First-principles data

CoInSn (space group P4/mbm), 1 + 1 superlattice / r2SCAN meta-GGA / V/N 18.4 Å3/atom
Cu<sub>6</sub>LiPd (space group P4/mmm), (1,1) superlattice / r2SCAN+SOC / V/N 12.0 Å3/atom
NNb<sub>2</sub>Zr (space group P4/nmm) / PET-OMAD-S (machine-learned potential) / V/N 15.0 Å3/atom
Bi<sub>2</sub>CuIn<sub>4</sub>NiPd<sub>2</sub> (space group P3m1), (2,2) superlattice / r2SCAN meta-GGA / V/N 21.2 Å3/atom
stannite CdCu<sub>2</sub>GeSe<sub>4</sub> (space group I-42m) / PET-OMAD-S (machine-learned potential) / V/N 22.6 Å3/atom
La2Rh2Pd2BiSbAs2 (space group P4mm), 1 + 1 superlattice / r2SCAN meta-GGA / V/N 21.2 Å3/atom
CMgZn (space group P4/nmm), (3,3) superlattice / GGA-PBEsol / V/N 12.2 Å3/atom
AuCd<sub>4</sub>Rh (space group P4/mmm) / r2SCAN+SOC / V/N 22.0 Å3/atom
B2AsP (space group P-4m2), 2 + 2 superlattice / r2SCAN meta-GGA / V/N 12.6 Å3/atom
2H-AgGaO<sub>2</sub> / HSE06 hybrid DFT / V/N 12.1 Å3/atom; vs expt.: AgGaO2 (Pna21): volume 13.59 Å³/atom (293 K, diffraction)
AlNbTaW (space group P4/mmm), (2,2) superlattice / r2SCAN meta-GGA / V/N 16.9 Å3/atom
I<sub>6</sub>Rb<sub>2</sub>Zr (space group Fm-3m) / HSE06 hybrid DFT / V/N 45.3 Å3/atom
AlCu<sub>2</sub>InS<sub>2</sub>SeTe (space group P1), (2,2) superlattice / PET-MAD-S 1.6 (machine-learned potential) / V/N 22.6 Å3/atom
Ti2Pt (space group I4/mmm) / GGA-PBEsol / V/N 15.5 Å3/atom
Sc3TiNiPt (space group P4/mmm), 1 + 1 superlattice / GGA-PBEsol (remark: doubtful) / V/N 17.5 Å3/atom
ClCuINa (space group P3m1) / r2SCAN meta-GGA / V/N 28.7 Å3/atom